Computed values

Calculations on YFeO3 (space group R3c, no. 161) with SCAN yield a magnetization M of 0.00 μ_B/atom. With DFT (PBEsol), we obtain for brookite TiO2 (space group Pbca, no. 61) (-1.2% equibiaxial strain in (001)) a volume per atom of 10.6 Å³ per atom. When unstrained TiO2 (Pbca) is measured, the volume is 10.72 Å³/atom (diffraction). With DFT (PBE), we obtain for W2PtSe2Te4 (space group P3m1, no. 156) (at the lattice parameters of Cr2PtSe2Te4) (remark: doubtful) a density of states N(E) averaged over approximately EF ± 0.2 eV of 0.367 states/eV per atom. Calculations on a two-dimensional crystal of ScSbSe2Te with HSEsol yield a calculated band gap of 1.02 eV. Calculations on Co3Pt2Ni2 (space group I4/mmm, no. 139) with DFT (PBEsol) (remark: doubtful: it includes the strain energy of another functional's geometry) yield a formation energy of 0.00 eV per atom. Calculations on La5Pb3 (space group P63/mcm) with r2SCAN meta-GGA yield a density of states N(E) averaged over approximately EF ± 0.4 eV of 0.880 states/eV per atom. Calculations on Mg2TiGeO6 (space group R3, no. 146) with DFT (PBEsol) (remark: doubtful: it includes the strain energy of another functional's geometry) yield a formation energy of -2.60 eV per atom. Calculations on WMo3S6Se2 (space group Pm, no. 6) (+1% [010] uniaxial strain, lateral dimensions fixed) with r²SCAN+D3(BJ) (remark: doubtful) yield an electron effective mass of 0.67 mₑ. With DFT (PBE), we obtain for Co4NiSi10 (space group C2/m, no. 12) (-3.6% [010] uniaxial strain, lateral dimensions fixed) a mean distance to the closest neighbouring atom of 2.282 Å, a shortest Ni–X distance (X in the first shell) of 2.301 Å and a distance from nickel to the furthest atom in its first coordination sphere of 2.339 Å. With DFT-LDA, we obtain for Pb5C4Ge (space group P3m1, no. 156) a density of states N(E) averaged over approximately EF ± 0.2 eV of 0.222 states/eV per atom. With r2SCAN meta-GGA, we obtain for CdHgPBr (space group Pmm2) (at 2 GPa) a calculated min. direct gap of 1.446 eV. With rVV10, we obtain for ZrSn3S8 (space group P-3m1, no. 164) a B0 of 37 GPa. With DFT (PBEsol), we obtain for a two-dimensional crystal of Al2BN3 (biaxially strained in plane by -2%) a calculated min. direct gap of 3.422 eV. With DFT-LDA, we obtain for TaReS4 (space group P-6m2, no. 187) (remark: doubtful: it includes the strain energy of another functional's geometry) a formation energy of -0.86 eV per atom. With DFT (PBE), we obtain for rutile SnO2 (+2.4% equibiaxial strain in (110)) a wavenumber of the lowest-lying optical phonon at the Brillouin zone centre (negative if imaginary) of 122.5 cm^-1. Calculations on Zr2Ir3Pt3B2 (space group P4mm, no. 99) with r2SCAN meta-GGA yield a volume per atom of 14.9 Å³ per atom.